First-principles data

## zincblende GaAs(1 1 0) slab (space group No. 216), 8.0 Å thick film
Tersoff (force field) results
surface energy: 0.9 J/m²
experiment: surface energy = 0.76 J/m² ((110) face, fracture surface energy)

## ordered PtGe0.5Si0.5(1 0 0) slab (space group No. 31), 7.3 Å thick film
DFT (PBE) results
density of states within about 0.2 eV of the Fermi level: 0.440 states/eV per atom

## otavite (CdCO3)
PBE+D3 results
volume: 12 Å³ per atom
experiment: volume = 11.39 Å³/atom (diffraction)

## ordered W0.5Mo0.5Se2 (space group No. 8)
PBE+D3(BJ) results
lattice constant a: 12.83 Å
lattice constant b: 3.282 Å
lattice constant c: 5.687 Å
density: 8.355 g/cm³
mean distance to the nearest neighbour: 2.529 Å
β of the conventional cell: 98.51 °

## InHg (space group No. 166), neutral oxygen in an interstitial position, simulation box of 32 atoms
DFT (PBE) results
largest shift of a host atom: 0.833 Å

## Mo2Ta3(0 1 0) slab (space group No. 69), 4.6 Å thick film
MACE-MPA-0 (machine-learned potential) results
surface energy: 2.4 J/m²

## antifluorite K2Se(1 1 1) slab, 4.3 Å thick film
DFT (PBE) results
electron affinity: 1.3 eV

## OsSbSe(0 1 0) slab (space group No. 14), 6.3 Å thick film
DFT (PBEsol) results
surface energy: 1.3 J/m²

## TiHf2C3(10-10) slab (space group No. 164), 5.6 Å thick film
r2SCAN meta-GGA results
remark: doubtful: it includes the strain energy of another functional's geometry
surface energy: 4.0 J/m²

## GaAlNP (space group P3m1), Pb substituting for Ga, under +2% of biaxial strain in the (0001) plane (on the ordered crystal's own axes), 1 in 9
DFT (PBEsol) results
lattice constant a: 3.526 Å
lattice constant c: 5.838 Å
mean distance from the doped site to its nearest neighbour: 2.299 Å
change in volume per atom: 1.619 %

## PbSiC2(11-20) slab (space group No. 156), 5.1 Å thick film
PW91 results
ionization potential: 4.5 eV

## Zn4S3O (space group No. 215), neutral missing zinc atom, 32-atom supercell, elemental reference states
SevenNet-l3i5 (machine-learned potential) results
formation energy: 3.5 eV

## Ti4CaSrBa2O12 (space group No. 139)
vdW-DF-cx results
remark: doubtful: it includes the strain energy of another functional's geometry
formation energy: -3.5 eV per atom

## BiSbSeTe2 (space group P21/m)
rev-vdW-DF2 results
remark: doubtful: it includes the strain energy of another functional's geometry
formation energy: -0.2 eV per atom

## defect chalcopyrite Al2ZnSe4
r2SCAN meta-GGA results
volume: 24 Å³ per atom
experiment: volume = 23.58 Å³/atom (diffraction)

## YSc2In2N5 (space group Immm), (010) surface, 7.0 Å film
DFT (PBEsol) results
computed smallest direct gap: 0.766 eV

## MoN (space group P63/mmc), Sn substituting for Mo (site 2 of 2), 25% Sn
DFT (PBE) results
density of states within about 0.4 eV of the Fermi level: 0.304 states/eV per atom

## In6Te5S (space group No. 8)
PBEsol+D3(BJ) results
computed band gap: 0.2 eV

## AlBNP(0 1 0) slab (space group No. 8), 6.1 Å thick film
DFT (PBEsol) results
mean distance to the nearest neighbour: 1.715 Å
distance between the film's outermost nuclei: 5.544 Å
shortest distance between two atoms: 1.428 Å

## WP (space group No. 187), neutral missing phosphorus atom, simulation box of 36 atoms
DFT (PBEsol) results
density of states within about 0.4 eV of the Fermi level: 0.462 states/eV per atom

## ordered NiGe0.25Si0.75 (space group No. 146), palladium substituting for nickel (next to 1 Ge, 6 Ni and 6 Si), 6.25% Pd-doped
DFT (PBEsol) results
density of states within about 0.4 eV of the Fermi level: 0.393 states/eV per atom

## Co3Fe(11-20) slab (space group No. 187), 4.9 Å thick film
DFT (PBEsol) results
remark: doubtful: the cells may differ in a second way, such as a distortion that only some of them made, so their differences needn't come from the stated change
surface energy: 2.8 J/m²

## ordered GaSe0.875S0.125 (space group No. 156)
PET-OMat-S+D3(BJ) (machine-learned potential) results
elastic constant C44: 8.80 GPa

## PbSiCSn (space group No. 25)
rev-vdW-DF2 results
formation energy: 0.4 eV per atom